Computed values

compound & space group & system & theory & remark & result & observed \\
\hline
Ag3 Rb1 Se2 & P-3m1, #164 & As_{Se} defect, site fraction 1/12 & DFT (r2SCAN) & - & substitution energy 2.10 eV & - \\
C1 V2 & - & (110)-oriented slab, ~7 Å thick, outermost V replaced by Mo & DFT (PBEsol) & - & work function 3.51 eV & - \\
Ca1 Mg3 Zn1 & P2_1/m, #11 & (010) surface plane, 8.5 Å thick & r2SCAN+D3(BJ) & - & work function 3.37 eV & - \\
Ag1 Sc1 Se4 Zr1 & Imma, #74 & Te_{Se} defect (next to 1 Ag, 2 Sc and 1 Zr), site fraction 1/32 & r2SCAN-L & doubtful: it includes the strain energy of another functional's geometry & substitution energy 0.82 eV & - \\
ordered In0.5Ga0.5S0.5Se0.5 & Pmn2_1, #31 & (100) surface plane, 5.8 Å thick & DFT (PBEsol) & - & computed band gap 0.61 eV & - \\
N2 Nb1 Ti1 & P2/m, #10 & V_{Nb}^{×} defect (site 1 of 2), 24-atom supercell, elemental reference states & PET-MAD-S 1.6 (machine-learned potential) & - & defect formation energy 0.96 eV & - \\
Ge2 Hf1 Sc2 & P4/mbm, #127 & (100) surface plane, 3.6 Å thick & DFT (r2SCAN) & - & work function 3.53 eV & - \\
In1 Ir2 O6 & P-31m, #162 & (11-20) surface plane, 5.1 Å thick & hybrid DFT (HSE06) & doubtful: it includes the strain energy of another functional's geometry & surface energy 1.22 J/m² & - \\
MgC2 (magnesium acetylide) & P4_2/mnm, #136 & Au_{Mg} defect, 25% Au substitution & WC & - & computed widest gap near the Fermi level 1.175 eV; computed gap between filled and empty levels 0.000 eV & - \\
Hf3 N8 Sc5 & R-3m, #166 & - & r2SCAN-L & - & density of states within about 0.4 eV of the Fermi level 0.206 states/eV per atom & - \\
Ca1 Se2 Sn1 & P4/mmm, #123 & - & DFT (PBEsol) & - & volume 26.0 Å³ per atom & - \\
Al2 Mg1 Pd1 Pt2 Zr3 & Amm2, #38 & (110) surface plane, 6.9 Å thick & DFT (r2SCAN) & - & density of states within about 0.2 eV of the Fermi level 0.707 states/eV per atom & - \\
ScZr3S & Pm-3m & - & DFT (r2SCAN) & - & volume 23.2 Å³ per atom & - \\
Au1 Hf4 N2 Sn1 & P-6m2, #187 & Hf_{Au}^{×} defect, 32-site supercell & hybrid DFT (HSE06) & - & density of states within about 0.4 eV of the Fermi level 0.343 states/eV per atom & - \\
BaCaPdAg & C2 & - & hybrid DFT (HSE06) & - & density of states within about 0.4 eV of the Fermi level 0.417 states/eV per atom & - \\
w-BN & - & substitutional Cu on the B site, 1 out of 24 & hybrid DFT (HSE06) & doubtful: it includes the strain energy of another functional's geometry & substitution energy 8.88 eV & - \\
BaAuGa2 & - & (001) film, about 14 Å thick (on the ordered crystal's own axes), with Al for the outermost Ga & DFT (r2SCAN) & - & density of states within about 0.2 eV of the Fermi level 0.532 states/eV per atom & - \\
Ni9Sn2Sb & P4/mmm & - & DFT (r2SCAN) & - & density of states within about 0.4 eV of the Fermi level 0.600 states/eV per atom & - \\
ordered Zr0.8Ti0.2O & C2/m, #12 & - & MACE-MPA-0 (machine-learned potential) & - & volume 13.3 Å³ per atom & - \\
hexagonal CsVCl3 & P63/mmc & - & hybrid DFT (HSE06) & not the ground state & lattice constant a 7.360 Å; lattice constant c 6.263 Å; density 3.280 g/cm³; mean distance to the nearest neighbour 2.737 Å; shortest distance between two atoms 2.501 Å & a = 7.187, c = 5.989 Å (diffraction) \\
AgC2N3 (silver dicyanamide) & Pnma, #62 & Mo_{Ag} defect, site fraction 1/8 & r2SCAN+rVV10 & - & net spin moment of the cell 5 μB & - \\
Al1 Au1 S1 Se1 & Cm, #8 & - & r2SCAN+SOC & doubtful & mean electron mass 0.31 electron masses & - \\
LiF (lithium fluoride) & - & - & HSE06@PBE & - & computed band gap 11.64 eV & band gap = 13.7 eV (single crystal, direct) \\
MgAl2Se4 & - & sheet & DFT (r2SCAN) & - & lattice constant a 3.888 Å; height between the outermost atoms 9.554 Å & - \\
ZrO2 & Pnma & - & revPBE0 & - & computed band gap 6.53 eV & ZrO2 (phase not stated): band gap = 5.8 eV \\
Al1 Mn2 Pd9 & P4/mmm, #123 & V_{Pd}^{×} defect (site 2 of 4), 48-atom supercell, elemental reference states & DFT (r2SCAN) & - & defect formation energy 1.52 eV & - \\
Ba2 F2 Ge1 Te2 & P-4m2, #115 & Te_{Ge}^{×} defect, 28-atom supercell, elemental reference states & hybrid DFT (HSE06) & doubtful: it includes the strain energy of another functional's geometry & defect formation energy 0.43 eV & - \\
Cs2WO2F4 & C2/m & - & hybrid DFT (HSE06) & - & shortest distance between two atoms 1.800 Å & - \\
Ag2 Co1 Cu1 & R3m, #160 & - & DFT (PBEsol) & - & elastic constant C12 121.6 GPa; elastic constant C13 91.50 GPa; elastic constant C33 228.7 GPa; elastic constant C44 37.42 GPa; largest spin moment on one atom 1.721 μB; Poisson's ratio (Hill average) 0.351 & - \\
B31 rhodium germanide & - & (001) surface plane, 9.7 Å thick & MACE-MPA-0 (machine-learned potential) & - & surface energy 1.43 J/m² & - \\
Sc4PdAg3 & P4/mmm & (110) surface, 9.4 Å film & HSE03 & doubtful: the k-mesh, or the interpolation on it, may be too coarse & density of states within about 0.2 eV of the Fermi level 0.695 states/eV per atom & - \\
Ni3 Si2 Sr1 & P6_3/mmc, #194 & V_{Ni}^{×} defect (7-fold site), 36-atom supercell, elemental reference states & hybrid DFT (HSE06) & doubtful: it includes the strain energy of another functional's geometry & defect formation energy 1.43 eV & - \\